Calculated properties

formula & space group & case & functional & result & experiment \\
\hline
YAu$_{5}$ & No. 189 & - & revTPSS & calculated VBM–CBM gap 0.00 eV & - \\
ScLaPt2Al2 & P-3m1 & at 8 GPa & HISS & mean atomic volume 18.8 Å^3/atom & - \\
Ca$_{2}$CdIn & No. 123 & - & DFT (r2SCAN) & mean atomic volume 28.0 Å^3/atom & - \\
BaLuPd$_{2}$Ga$_{2}$ & No. 164 & - & hybrid DFT (HSE06) & calculated VBM–CBM gap 0.00 eV & - \\
YRhPt & No. 74 & - & r2SCAN-L & D(E) averaged from about 0.2 eV below to about 0.2 eV above E$_{F}$ 0.812 states/eV per atom & - \\
InSbSeTe2 & C2/m & - & rVV10 & a 19.97 Å; cell length b 4.263 Å; c-axis lattice parameter 7.453 Å; volumetric mass density 6.015 g/cm^3; mean nearest-neighbour distance 2.912 Å; angle β between the conventional lattice vectors a and c 96.62 degrees & - \\
Cd$_{2}$STe & No. 31 & at 1.5 GPa & DFT-PBEsol & lowest zone-center optical phonon frequency (negative if imaginary) 28.03 cm-1 & - \\
AgPbSb & No. 216 & - & optB88-vdW & mean atomic volume 28.8 Å^3/atom & - \\
LaCo$_{4}$Al$_{3}$ & No. 166 & on the lattice of LaPt4Al3 & DFT-PBEsol & D(E) averaged from about 0.2 eV below to about 0.2 eV above E$_{F}$ 1.156 states/eV per atom & - \\
CaNiC & No. 131 & - & DFT (r2SCAN) & stiffness matrix element C33 131.1 GPa; stiffness matrix element C44 31.62 GPa; Poisson's ratio (Voigt–Reuss–Hill average) 0.299; polycrystalline P-wave velocity 6.510 km s⁻¹; isotropic aggregate V$_{S}$ 3.485 km s⁻¹; Θ$_{D}$ (elastic) 461.7 K & - \\
YAuSi & P63mc & - & HSEsol & mean atomic volume 19.7 Å^3/atom & volume 20.03 Å³/atom (diffraction) \\
MgScZr$_{2}$N & No. 123 & - & r2SCAN+SOC & mean atomic volume 18.3 Å^3/atom & - \\
Ti$_{2}$Ag & No. 139 & -2% uniaxial strain along [100] & DFT-PBEsol & lowest zone-center optical phonon frequency (negative if imaginary) 128.2 cm-1 & - \\
InGa3TeSe3 & Cm & - & HSE06+D3(BJ) & directionally averaged hole effective mass (harmonic mean) 0.252 mₑ; arithmetic mean of the Voigt and Reuss shear moduli 20.52 GPa; Hill Young's modulus E$_{H}$ 51.03 GPa; Poisson's ratio (Voigt–Reuss–Hill average) 0.244 & - \\
BaCdOSe & No. 186 & - & r2SCAN+D4 & lowest zone-center optical phonon frequency (negative if imaginary) 43.40 cm-1; average electronic part of the relative permittivity 4.950; long-wavelength index of refraction (isotropic average) 2.225; signed birefringence (n$_{ε}$ − n$_{ω}$) -0.217 & - \\
AlSiCN & No. 156 & +1.2% biaxial strain in the (0001) plane & DFT-PBEsol & calculated VBM–CBM gap 3.39 eV & - \\